DFT results

| Compound | Space group | System | Method | Remark | Result | observed |
|---|---|---|---|---|---|---|
| Al2AsN | Cm, no. 8 | under biaxial strain of +0.5% in the (010) plane | DFT-r2SCAN | - | longest distance from N to its first shell of neighbours 2.066 Å; strain normal to the (010) plane -0.311 % | - |
| alpha-aluminum arsenate | - | under biaxial strain of +3% in the (0001) plane | DFT-PBE | - | energy relative to the unstrained cell 4.293 meV/atom; mean in-plane stress, positive in tension 1.685 GPa | - |
| Sc3PO7 | R3m, no. 160 | - | PBEsol+U | - | hole mass (harmonic mean over directions) 2.829 m_e | - |
| W6CoCu | Pm-3, no. 200 | - | DFT-PBEsol | - | formation energy 0.2 eV per atom | - |
| GaB5N3Sb3 | P-6m2, no. 187 | - | DFT-PBE | - | density of states within about 0.4 eV of the Fermi level 0.239 states/eV per atom | - |
| zinc silicate phase II | - | under biaxial strain of +0.75% in the (001) plane | DFT-r2SCAN | - | volume 11 Å³ per atom | unstrained Zn2SiO4 (R-3): volume 12.46 Å³/atom (diffraction) |
| B1 cadmium sulfide | - | - | MACE-MPA-0 (machine-learned potential) | doubtful: it includes the strain energy of another functional's geometry | formation energy -0.5 eV per atom | CdS (P63mc): formation enthalpy -144 kJ/mol (298 K) |
| Cd2Zn2S3Se | Cm | - | DFT-PBEsol | - | formation energy -0.7 eV per atom | - |
| Cd2Zn3Se2Te3 | R3m, no. 160 | - | DFT-HSE06 | - | computed band gap 1.0 eV | - |
| SnSi4C5 | P3m1 | -2% uniaxial strain along [0001] | DFT-PBEsol | - | computed smallest direct gap 2.550 eV | - |
| thallium metavanadate | R3m, no. 160 | at the lattice parameters of TlNiO3 | DFT (LDA) | - | density of states within about 0.4 eV of the Fermi level 0.368 states/eV per atom | - |
| AgInSn2 | P-3m1, no. 164 | - | PET-OMat-S (machine-learned potential) | - | volume 27 Å³ per atom | - |